Computed values

| Compound | Space group | System | experimental value | Functional | Remark | Result |
|---|---|---|---|---|---|---|
| TiTa2VS8 | P2/m | - | - | vdW-DF2 | - | total magnetic moment per atom 0.13 μ_B/atom |
| La2Co2PbGe3Si2 | Ima2 | - | - | DFT-HSE06 | doubtful: it includes the strain energy of another functional's geometry | E − E(C2 ordering) -5.062 meV/atom |
| cubic calcium metasilicate perovskite | Pm-3m | - | - | MACE-MPA-0 (machine-learned potential) | - | G_VRH 169.8 GPa; isotropic Young's modulus in the Voigt–Reuss–Hill (VRH) scheme 406.9 GPa; elastic stiffness coefficient c11 369.2 GPa; elastic stiffness coefficient c12 152.3 GPa; elastic stiffness coefficient c44 229.4 GPa; ν (Hill average) 0.198 |
| Cu6Si | R-3m | - | - | RPA@r²SCAN | - | formation energy from the elements -0.01 eV/atom |
| Ag3P11 | Cm | -4.5% biaxial strain in the (001) plane, other dimensions held | - | DFT-r2SCAN | - | average nearest-neighbor distance ⟨dNN⟩ 2.210 Å; minimum first-shell coordination distance d_min of Ag 2.400 Å; maximum distance from Ag to its first-shell neighbors 2.516 Å |
| ordered AlAs0.8Sb0.2 | Imm2 | +3.6% biaxial (001) strain at constant perpendicular cell length | - | DFT-PBEsol | - | ΔE vs. the undeformed cell 27.18 meV/atom; average of the two in-plane principal stresses (tension taken as positive) 4.703 GPa |
| C2I4O2Pt2 | C2/c | (001) plane strained biaxially by -1.5% | - | DFT-r2SCAN | - | calculated band gap 1.83 eV |
| HfMn2P2 | I4/mmm | - | - | SevenNet-0 (machine-learned potential) | - | volume per atom 13.1 Å^3/atom |
| B2 scandium antimonide | - | - | ScSb (Fm-3m): formation enthalpy -224 kJ/mol (298 K, direct synthesis calorimetry) | DFT-HSE06 | - | formation energy from the elements -0.67 eV/atom |
| Sr4GeS5 | I4/m | - | - | PET-MAD-S 1.6 (machine-learned potential) | - | compression modulus 53 GPa |
| ZrNbGaC | P3m1 | P3m1 order with 33% unlike pairs | - | r²SCAN+rVV10 | - | formation energy from the elements -0.76 eV/atom |
| C4Cl3CoO4Ge | R3 | pressurized to 1 GPa | - | HSE06+D3(BJ) | - | calculated band gap 4.61 eV |
| L12 TiPd3 | - | (111) plane strained biaxially by -3% | - | optPBE-vdW | - | D(E) averaged from about 0.2 eV below to about 0.2 eV above EF 0.623 states/eV per atom; mean Fermi velocity ⟨vF⟩ 2.081 10⁵ m/s; ΔE vs. the undeformed cell 34.38 meV/atom; average of the two in-plane principal stresses (tension taken as positive) -12.86 GPa |
| Cu3S2Se | R3m | - | - | DFT-PBEsol | without LO-TO splitting | highest-frequency Γ mode without LO–TO splitting 334 cm⁻¹ |
| Sr3SiO | Imma | - | Sr3SiO (Pnma): volume 25.54 Å³/atom (diffraction) | PET-OMat-S+D3(BJ) (machine-learned potential) | - | volume per atom 25.1 Å^3/atom |
| Ru3CoPtNi | P4mm | - | - | DFT (LDA) | - | D(E) averaged from about 0.2 eV below to about 0.2 eV above EF 1.399 states/eV per atom; spin polarisation near the Fermi level -1.89 %; largest on-site spin moment 0.760 Bohr magnetons |
| CsPdO6Br | P312 | (11-20) plane strained biaxially by +1.5% | - | vdW-DF-cx | - | volume per atom 16.7 Å^3/atom |
| C5H10N10S2 | P-1 | - | - | HSE06+D3(BJ) | doubtful | orientationally averaged effective hole mass (harmonic average) 8.260 m_0 |
| NiSiP2 | Ima2 | - | - | PET-OMat-S (machine-learned potential) | - | formation energy from the elements -0.25 eV/atom |
| InAlS2Se | Cmc21 | +1.5% biaxial strain in the (010) plane | - | r²SCAN+D3(BJ) | - | orientationally averaged effective hole mass (harmonic average) 0.831 m_0; ΔE vs. the undeformed cell 4.169 meV/atom; average of the two in-plane principal stresses (tension taken as positive) 1.909 GPa |
| K4Co7O16 | P2_1 | - | - | DFT-HSE06 | doubtful: the cell isn't fully relaxed | orientationally averaged effective hole mass (harmonic average) 5.826 m_0; largest on-site spin moment 2.938 Bohr magnetons |
| Y5ScSb6 | C2/m | - | - | vdW-DF | - | D(E) averaged from about 0.4 eV below to about 0.4 eV above EF 0.159 states/eV per atom |
| LiCrS2 | P-3m1 | lattice fixed to that of LiCrSe2 | - | TASK | - | total magnetic moment per atom 0.75 μ_B/atom |
| Zr8Au2GaPd | P422 | - | - | PET-OMat-S (machine-learned potential) | - | compression modulus 113 GPa |
| GaSF | P3m1 | pressurized to 2 GPa | - | DFT (LDA) | - | calculated band gap 3.19 eV |
| SrAgTeBr | P4/nmm | - | - | WC | - | orientationally averaged effective hole mass (harmonic average) 0.567 m_0 |
| W2MoSe6 | P-6m2 | pressurized to 0.5 GPa | - | r²SCAN+D3(BJ) | - | orientationally averaged effective hole mass (harmonic average) 0.888 m_0 |
| NpTeO5 | - | 2D slab | - | DFT-PBEsol | - | VBM depth below vacuum 5.57 eV |
| SnSe (tin selenide) | P6_3mc | - | SnSe (Pnma): formation enthalpy -21.5 kcal/mol (298 K) | RPA@r²SCAN | doubtful: it includes the strain energy of another functional's geometry | formation energy from the elements -0.23 eV/atom |
| MnBi2O6 | P-31m | - | - | DFT-r2SCAN | not the ground state | density ρ 8.375 g/cm³; cell length a 5.477 Å; unit-cell parameter c 4.342 Å; mean distance d_avg of the 6 nearest atoms from the Bi site 2.233 Å |
| YAlO3 | R-3c | - | YAlO3 (perovskite structure, Pnma): longitudinal speed of sound 8.12 km/s (polycrystal), transverse speed of sound 4.57 km/s (polycrystal) | MACE-MPA-0 (machine-learned potential) | - | G_VRH 101.7 GPa; isotropic Young's modulus in the Voigt–Reuss–Hill (VRH) scheme 259.5 GPa; ν (Hill average) 0.276; longitudinal sound velocity vl (polycrystalline) 7.913 km/s; shear sound speed (polycrystalline) 4.404 km/s; θD from elastic constants 669.4 K |
| MoPtCo | P2_1/m | - | - | DFT-PBEsol | - | D(E) averaged from about 0.2 eV below to about 0.2 eV above EF 0.857 states/eV per atom; spin polarisation near the Fermi level -21.94 %; G_VRH 123.5 GPa; isotropic Young's modulus in the Voigt–Reuss–Hill (VRH) scheme 323.6 GPa; largest on-site spin moment 0.644 Bohr magnetons; ν (Hill average) 0.310 |